Calculated properties

Q: What does r²SCAN give for C<sub>5</sub>H<sub>8</sub>N<sub>2</sub>O<sub>4</sub>S (space group P2<sub>1</sub>/c, no. 14)?
A: The non-SOC r2SCAN band gap is 3.95 eV.

Q: What does r²SCAN give for Au1 Cd1 Na1 Te2 (space group Pccm, no. 49)?
A: The non-SOC r2SCAN band gap is 1.48 eV.

Task: estimate the r²SCAN result for Br2 Cl4 Rb2 Te1 (space group I4/m, no. 87).
Answer: non-SOC r2SCAN band gap 2.41 eV

Task: estimate the r²SCAN result for ordered Mg<sub>0.2</sub>Cd<sub>0.8</sub>O (space group I4/m, no. 87).
Answer: non-SOC r2SCAN band gap 0.54 eV

Task: estimate the r²SCAN result for C2H3N3O5SZn2 (space group Pnma).
Answer: non-SOC r2SCAN band gap 5.00 eV

Task: estimate the r²SCAN result for ordered Mg<sub>0.25</sub>Hg<sub>0.75</sub>Te (space group I-42m, no. 121).
Answer: non-SOC r2SCAN band gap 0.44 eV

Task: estimate the r²SCAN result for Ba3 In4 O9 (space group R32, no. 155).
Answer: non-SOC r2SCAN band gap 2.26 eV

Q: What does r²SCAN give for C<sub>4</sub>H<sub>6</sub>N<sub>4</sub>O (space group P2<sub>1</sub>/c, no. 14)?
A: The non-SOC r2SCAN band gap is 4.06 eV.

When LaBr3 (P63/m) is measured, the band gap is 5.9 eV.
Task: estimate the r²SCAN result for hexagonal LaBr3 (space group P63/m).
Answer: non-SOC r2SCAN band gap 3.61 eV

Task: estimate the r²SCAN result for As2 Ba2 Te5 (space group P2<sub>1</sub>, no. 4).
Answer: non-SOC r2SCAN band gap 0.44 eV

Task: estimate the r²SCAN result for Au2 F8 Mg1 (space group I-4, no. 82).
Answer: non-SOC r2SCAN band gap 2.72 eV

Task: estimate the r²SCAN result for K3 S4 Ta1 (space group Pnma, no. 62).
Answer: non-SOC r2SCAN band gap 3.10 eV

Q: What does r²SCAN give for Cu1 Li1 O8 Y4 (space group Cmmm, no. 65)?
A: The non-SOC r2SCAN band gap is 0.89 eV.

Q: What does r²SCAN give for O2 Pb2 Se1 Sr1 (space group P2<sub>1</sub>/m, no. 11)?
A: The non-SOC r2SCAN band gap is 2.31 eV.

Q: What does r²SCAN give for Ba2 In5 P5 (space group Pnma, no. 62)?
A: The non-SOC r2SCAN band gap is 0.63 eV.

Q: What does r²SCAN give for Ba3 In2 P4 (space group C2/c, no. 15)?
A: The non-SOC r2SCAN band gap is 1.51 eV.